When the H_i× defect in ordered Hf0.5Ti0.5GeO4 (Imm2, no. 44) (24 atoms per supercell) is calculated with DD-RSH-CAM, the calculated width of the largest electronic gap close to E_F is 2.294 eV, the calculated energy gap between occupied and unoccupied states is 2.038 eV, the net spin magnetisation per cell is 1 Bohr magnetons and the maximum local spin moment is 0.730 Bohr magnetons. We ran DFT (r2SCAN) on the In_Tl defect in TlScGeBr6 (P312, no. 149) (1 out of 6) and found that its calculated width of the largest electronic gap close to E_F is 2.699 eV and its calculated energy gap between occupied and unoccupied states is 2.699 eV. We ran DFT-LDA on BiRh2Ba3O9 (P-3m1, no. 164) and found that its calculated width of the largest electronic gap close to E_F is 0.482 eV and its calculated energy gap between occupied and unoccupied states is 0.000 eV. When a neutral As-on-P antisite (site 6 of 6) in Ga7P6As (Cm) (28-atom cell) is calculated with evGW0@r2SCAN, the calculated width of the largest electronic gap close to E_F is 1.956 eV and the calculated energy gap between occupied and unoccupied states is 1.956 eV. We ran hybrid DFT (HSE06) on MgHgSe2 (Pmn21) and found that its calculated width of the largest electronic gap close to E_F is 1.308 eV and its calculated energy gap between occupied and unoccupied states is 1.308 eV. We ran HISS on the Ti_Ca× defect in Ti2PbCaO6 (Amm2, no. 38) (40 atoms per supercell) (remark: doubtful: the moment doesn't fit the electron count, so bands are partly filled on this k-mesh) and found that its calculated width of the largest electronic gap close to E_F is 3.097 eV, its calculated energy gap between occupied and unoccupied states is 0.000 eV, its net spin magnetisation per cell is 1 Bohr magnetons and its maximum local spin moment is 0.801 Bohr magnetons. When the Al_Ga defect in Ga2Se2Te (I41md, no. 109) (dopant: Al, 12.5%) is calculated with DD-RSH-CAM, the calculated width of the largest electronic gap close to E_F is 2.953 eV and the calculated energy gap between occupied and unoccupied states is 2.953 eV. We ran HSE06+D3(BJ) on the H_i× defect in HgO (C2/c, no. 15) (36 atoms per supercell) and found that its calculated width of the largest electronic gap close to E_F is 2.213 eV and its calculated energy gap between occupied and unoccupied states is 0.000 eV. In experiments on undoped HgO (Pnma), the band gap is 2.2 eV. When BeLiN (P21/c, no. 14) is calculated with HISS, the calculated width of the largest electronic gap close to E_F is 4.594 eV and the calculated energy gap between occupied and unoccupied states is 4.594 eV. When ZnTe (F-43m, no. 216) is calculated with DFT (r2SCAN), the calculated width of the largest electronic gap close to E_F is 1.794 eV and the calculated energy gap between occupied and unoccupied states is 1.794 eV. When it is measured, the band gap is 2.39 eV (2 K). When the P_S defect in SrRaS2 (R-3m, no. 166) (1 out of 14) is calculated with hybrid DFT (HSE06) (remark: doubtful), the calculated width of the largest electronic gap close to E_F is 1.201 eV. We ran hybrid DFT (HSE06) on a neutral Cu interstitial in BaInVF6 (P3m1) (27-atom cell) (remark: doubtful) and found that its calculated width of the largest electronic gap close to E_F is 2.021 eV. We ran DD-RSH-CAM on Cu2Sr5O8 (I4/mmm, no. 139) and found that its calculated width of the largest electronic gap close to E_F is 3.697 eV and its calculated energy gap between occupied and unoccupied states is 3.697 eV. When BiInTe (Pnma, no. 62) is calculated with hybrid DFT (HSE06), the calculated width of the largest electronic gap close to E_F is 1.007 eV and the calculated energy gap between occupied and unoccupied states is 1.007 eV. We ran HSE06+SOC on a neutral Br vacancy (next to 3 V) in a sheet of V2CdBr6 (27-atom cell) (remark: not the ground state) and found that its calculated width of the largest electronic gap close to E_F is 1.783 eV, its calculated energy gap between occupied and unoccupied states is 1.783 eV, its net spin magnetisation per cell is 19 Bohr magnetons, its maximum local spin moment is 2.805 Bohr magnetons and its maximum absolute local orbital moment is 0.027 Bohr magnetons. We ran hybrid DFT (HSE06) on the V_As× defect (site 1 of 3) in In4NAs3 (P21, no. 4) (32 atoms per supercell) and found that its calculated width of the largest electronic gap close to E_F is 0.205 eV and its calculated energy gap between occupied and unoccupied states is 0.000 eV. We ran r2SCAN0 on the Au_Mg defect in CoMgF5 (C2/c, no. 15) (1 out of 8) (remark: not the ground state; doubtful: the run may have ended in a false, metastable or unconverged electronic or spin state) and found that its calculated width of the largest electronic gap close to E_F is 2.582 eV, its calculated energy gap between occupied and unoccupied states is 2.582 eV, its net spin magnetisation per cell is 27 Bohr magnetons and its maximum local spin moment is 3.413 Bohr magnetons. We ran DFT (r2SCAN) on the Sb_S defect in SnCsTe2S (P-1, no. 2) (1 out of 6) and found that its calculated width of the largest electronic gap close to E_F is 0.635 eV and its calculated energy gap between occupied and unoccupied states is 0.000 eV. When Ni substituting for Zn (site 1 of 2) in Mg3Cd2Zn2O7 (Cm) (1 in 6) is calculated with DFT (r2SCAN), the calculated width of the largest electronic gap close to E_F is 0.523 eV and the calculated energy gap between occupied and unoccupied states is 0.305 eV. We ran DFT (PBEsol) on a neutral In vacancy (next to 4 As) in In2Al4As3Sb3 (P3m1) (48-atom cell) (remark: doubtful: the moment doesn't fit the electron count, so bands are partly filled on this k-mesh) and found that its calculated width of the largest electronic gap close to E_F is 0.260 eV and its calculated energy gap between occupied and unoccupied states is 0.000 eV. We ran DSH on the Zn_Cd defect (site 2 of 2) in Cd3BeS4 (I-42m, no. 121) (1 out of 12) and found that its calculated width of the largest electronic gap close to E_F is 3.279 eV and its calculated energy gap between occupied and unoccupied states is 3.279 eV. We ran EV93 on the S_O defect in BaH4O2Br2 (C2/c, no. 15) (1 out of 16) and found that its calculated width of the largest electronic gap close to E_F is 5.232 eV and its calculated energy gap between occupied and unoccupied states is 5.232 eV. When the W_V defect in VBiMnO5 (P-1, no. 2) (1 out of 4) is calculated with DFT (r2SCAN) (remark: doubtful), the calculated width of the largest electronic gap close to E_F is 1.106 eV. Measurements on undoped VBiMnO5 (P-1) find a band gap of 1.8 eV (powder, diffuse reflectance). When the Ag_Mg defect (site 4 of 4) in ordered Mg0.875Zn0.125O (P4/mmm, no. 123) (1 out of 28) is calculated with hybrid DFT (HSE06), the calculated width of the largest electronic gap close to E_F is 2.523 eV, the calculated energy gap between occupied and unoccupied states is 1.768 eV, the net spin magnetisation per cell is 1 Bohr magnetons and the maximum local spin moment is 0.494 Bohr magnetons. We ran PBE0-1/3 on Na3POS3 (Cmc21) and found that its calculated width of the largest electronic gap close to E_F is 5.438 eV and its calculated energy gap between occupied and unoccupied states is 5.438 eV. When the Fe_Cu defect (site 1 of 3) in γ-MoCuO4 (1 out of 6) is calculated with hybrid DFT (HSE06) (remark: doubtful: the run may have ended in a false, metastable or unconverged electronic or spin state), the calculated width of the largest electronic gap close to E_F is 1.596 eV, the calculated energy gap between occupied and unoccupied states is 0.489 eV and the net spin magnetisation per cell is 5 Bohr magnetons. When the Sb_Te defect in InNaSeTe (Cc, no. 9) (1 out of 8) is calculated with DFT (PBEsol), the calculated width of the largest electronic gap close to E_F is 0.399 eV and the calculated energy gap between occupied and unoccupied states is 0.298 eV. We ran DSH on ordered Cd0.25Zn0.75S0.5Te0.5 (Pm, no. 6) and found that its calculated width of the largest electronic gap close to E_F is 1.713 eV and its calculated energy gap between occupied and unoccupied states is 1.713 eV. We ran hybrid DFT (HSE06) on the Cl_S defect in IrCsS2 (P63/mmc, no. 194) (1 out of 16) and found that its calculated width of the largest electronic gap close to E_F is 1.683 eV and its calculated energy gap between occupied and unoccupied states is 0.000 eV. We ran optPBE-vdW on MoMgF6 (P-31c, no. 163) and found that its calculated width of the largest electronic gap close to E_F is 0.561 eV and its calculated energy gap between occupied and unoccupied states is 0.030 eV. We ran HISS on the Ge_As defect in As2O3 (C2, no. 5) (1 out of 12) (remark: doubtful) and found that its calculated width of the largest electronic gap close to E_F is 2.499 eV. As measured, undoped As2O3 (phase not stated) has a band gap of 4.0 eV. When a neutral Si vacancy (site 1 of 2) in CaZnSi2N4 (I-4) (40-atom cell) is calculated with hybrid DFT (HSE06), the calculated width of the largest electronic gap close to E_F is 3.199 eV and the calculated energy gap between occupied and unoccupied states is 3.199 eV.